Simulation summary

| Formula | Space group | Case | Method | Remark | Result | measured |
|---|---|---|---|---|---|---|
| ordered Sc0.5Al0.5N | R-3m | biaxially strained by +1% in the (10-10) plane | r²SCAN+rVV10 | doubtful: it includes the strain energy of another functional's geometry | energy difference ΔE with respect to the unstrained lattice 1.054 meV per atom | - |
| VHfTaTe6 | P3m1 | - | PBE+D3(BJ) | - | cell volume per atom 25.8 Å³ per atom | - |
| AsI3 | R-3 | uniaxial [1-100] strain of +2%, laterally clamped | r²SCAN+D3(BJ) | - | average electron effective mass 0.78 m_0 | - |
| hcp Li | P63/mmc | - | r²SCAN | - | near-Fermi-level density of states (DOS, window half-width ≈ 0.4 eV) 0.430 states/eV per atom | - |
| HgCdSeTe | Amm2 | - | GGA-PBEsol | - | formation enthalpy -0.20 eV per atom | - |
| ordered Zr0.125Ti0.875Si | Amm2 | - | AM05 | - | near-Fermi-level density of states (DOS, window half-width ≈ 0.4 eV) 0.589 states/eV per atom | - |
| Ge2Zr3O10 | R-3m | at 2 GPa | PW91 | - | calculated electronic band gap 1.87 eV | - |
| LiSbSe2 | I41/amd | biaxially strained by -1.5% in the (100) plane | GGA-PBE | - | cell volume per atom 23.5 Å³ per atom | - |
| InPO4 | Pnma | +2.4% uniaxial strain along [010], other dimensions held | PBE0@PBE | - | calculated electronic band gap 5.47 eV | unstrained InPO4 (orthorhombic, Cmcm): band gap = 4.5 eV |
| Zr2S3Se | - | sheet | GGA-PBE | - | valence band maximum below the vacuum level 6.10 eV | - |
| Ni9Ga3C | P4/mmm | - | GGA-PBE | - | formation enthalpy -0.23 eV per atom | - |
| ordered InSe0.5S0.5 | - | ultrathin sheet | GGA-PBEsol | doubtful | CBM depth below vacuum 4.54 eV | - |
| AuNiCu4Ga4 | P4mm | - | GGA-PBEsol | doubtful: the k-mesh, or the interpolation on it, may be too coarse | near-Fermi-level density of states (DOS, window half-width ≈ 0.2 eV) 0.357 states/eV per atom | - |
| CdCo3O4 | Pm | - | r²SCAN | not the ground state | DOS(EF) 0.055 states/eV per atom; spin polarization ratio near the Fermi energy -72.91 %; largest local magnetic moment (spin contribution) 2.416 Bohr magnetons | - |
| PbZnO2 | R-3m | - | rev-vdW-DF2 | - | formation enthalpy -1.17 eV per atom | - |
| LiCoO2 | P63mc | - | r²SCAN | doubtful: it includes the strain energy of another functional's geometry | formation enthalpy -1.77 eV per atom | LiCoO2 (R-3m): formation enthalpy = -678.1 kJ/mol, or -1.757 eV/atom (powder, 298 K, high-temperature oxide melt drop solution calorimetry) |
| La2ScAlO6 | R-3 | - | HSE03 | - | calculated electronic band gap 5.95 eV | - |
| FeNiO2 | C2/m | - | DFT-LDA | doubtful: the average over energy may be far from the value at the Fermi level itself, and can even change the other way | near-Fermi-level density of states (DOS, window half-width ≈ 0.4 eV) 0.802 states/eV per atom | - |
| HfZrTi2Se8 | Pm | - | MACE-MPA-0+D3(BJ) (machine-learned potential) | - | formation enthalpy -1.15 eV per atom | - |
| K6TaNbS16 | C2 | - | HSE06@PBE | - | calculated electronic band gap 1.93 eV | - |
| CuSe | Cmcm | - | GGA-PBEsol | - | cell volume per atom 19.0 Å³ per atom | CuSe (P63/mmc): volume = 19.31 Å³/atom (diffraction) |
| La3ReO8 | Cmcm | +1% uniaxial strain along [100], other dimensions held | GGA-PBEsol | - | nearest-neighbor distance averaged over all atoms 2.080 Å; shortest Re–neighbor distance in the first coordination shell 1.842 Å; maximum distance from Re to its first-shell neighbors 1.949 Å | - |
| β-tin Si | I41/amd | - | SCAN | without LO-TO splitting | highest-frequency Γ mode without LO–TO splitting 342 1/cm | Si (diamond cubic, Fd-3m): highest zone-centre phonon = 520 cm⁻¹ (single crystal, micro-Raman) |
| LuGaYN3 | Imm2 | at 9 GPa | GGA-PBE | - | unit-cell parameter a 3.248 Å; cell length b 4.708 Å; unit-cell parameter c 9.600 Å; mass per unit volume 8.498 g cm⁻³; nearest-neighbor distance averaged over all atoms 2.233 Å; shortest Y–neighbor distance in the first coordination shell 2.294 Å | - |
| rock-salt MgS | - | biaxially strained by +1% in the (001) plane | DFT-LDA | - | lowest q = 0 optical phonon frequency ν_opt (minus sign if imaginary) 230.1 1/cm; mean electronic dielectric constant ε∞ 5.508; mean long-wavelength refractive index 2.347; ne − no -0.009 | unstrained MgS (Fm-3m): refractive index = 2.271 (at 589 nm, 298 K); unstrained MgS (rock salt, Fm-3m): electronic permittivity = 5.1 |
| Mg2GeSiO6 | Cc | +4.5% [100]/[010] shear strain | GGA-PBEsol | - | energy difference ΔE with respect to the unstrained lattice 4.005 meV per atom; tangential stress 2.454 GPa | - |
| Cd3S2Te | I-4m2 | - | PET-OMAD-S (machine-learned potential) | - | cell volume per atom 27.6 Å³ per atom | - |
| AuMnAs | P4/nmm | - | GGA-PBEsol | not the ground state; doubtful | near-Fermi-level density of states (DOS, window half-width ≈ 0.2 eV) 0.464 states/eV per atom | - |
| WSSe | - | ultrathin sheet | PW91 | - | average electron effective mass 0.34 m_0 | - |
| MoVS4 | P-6m2 | biaxially strained by +1% in the (0001) plane | PBE+D3(BJ) | - | unit-cell parameter a 3.176 Å; unit-cell parameter c 11.78 Å; mass per unit volume 4.440 g cm⁻³; nearest-neighbor distance averaged over all atoms 2.379 Å; shortest Mo–neighbor distance in the first coordination shell 2.404 Å; maximum distance from Mo to its first-shell neighbors 2.404 Å | - |
| low quartz (SiO2) | - | biaxially strained by -0.75% in the (0001) plane | non-SCC DFTB (tight binding) | - | energy difference ΔE with respect to the unstrained lattice 0.332 meV per atom; average in-plane stress (tensile positive) -0.591 GPa | - |
| Si3P4 | I-43d | - | AM05 | doubtful | near-Fermi-level density of states (DOS, window half-width ≈ 0.4 eV) 0.296 states/eV per atom | - |